Compound & Symmetry & Case & experimental value & Method & Remark & Result \\
\hline
boron antimonide & F$\bar{4}$3m, no. 216 & - & - & vdW-DF3-opt2 & - & a 5.251 Å \\
galena (PbS) & Fm-3m & - & highest zone-centre phonon = 65 cm⁻¹ (at 300 K) & PBEsol & without LO-TO splitting & highest optical phonon frequency at Γ 72 1/cm \\
K$_2$Mn(SO$_4$)$_2$·2H$_2$O & P$\bar{1}$, no. 2 & - & - & MS2 & - & spin magnetic moment μ$_S$ on the manganese atom 4.24 μB \\
Ag$_2$GeS$_3$ & Cmc2$_1$, no. 36 & - & formation enthalpy = -198 kJ/mol, or -0.342 eV/atom (298 K, EMF) & r2SCAN+rVV10 & - & formation enthalpy -0.28 eV per atom \\
Fe$_2$BP$_3$O$_{12}$ & P6$_3$/m, no. 176 & on the r2SCAN+U structure & - & PBE0 & - & calculated minimum direct energy gap 4.93 eV \\
lead chromate & P2$_1$/c, no. 14 & - & - & optB88-vdW & - & shear modulus of a randomly oriented polycrystal 21.6 GPa; E (polycrystalline average) 56.9 GPa; orientation-averaged Poisson's ratio 0.315; c$_{11}$ 110 GPa; c$_{12}$ 24.1 GPa; c$_{13}$ 31.7 GPa \\
CdHgSBr & Cmmm, no. 65 & - & - & r2SCAN & - & a 9.670 Å; unit-cell parameter b 16.811 Å; lattice parameter c 5.472 Å \\
SnGeS$_3$ & P2$_1$/c, no. 14 & - & volume = 24.47 Å³/atom (diffraction) & rVV10 & - & atomic volume 25.1 A^3/atom \\
monoclinic sodium nickel oxide & - & - & bulk modulus = 119.6 GPa (monoclinic Jahn-Teller distorted layered, 290 K, high-pressure neutron powder diffraction) & LDA & - & bulk elastic modulus 140 GPa \\
rhombohedral bismuth ferrite & R3c, no. 161 & - & C44 = 40 GPa (by acoustic pump-probe spectroscopy, on a single crystal) & vdW-DF3-opt2 & - & c$_{33}$ 144 GPa; c$_{44}$ 36.4 GPa; c$_{66}$ 44.5 GPa \\
silicon & - & - & a = 5.431 Å (diamond, 298 K) & PBEsol & - & a 5.437 Å \\
α-antimony trioxide & - & - & formation enthalpy = -1440.6 kJ/mol for Sb4O6 (cubic, 298 K) & LDA & - & formation enthalpy -1.53 eV per atom \\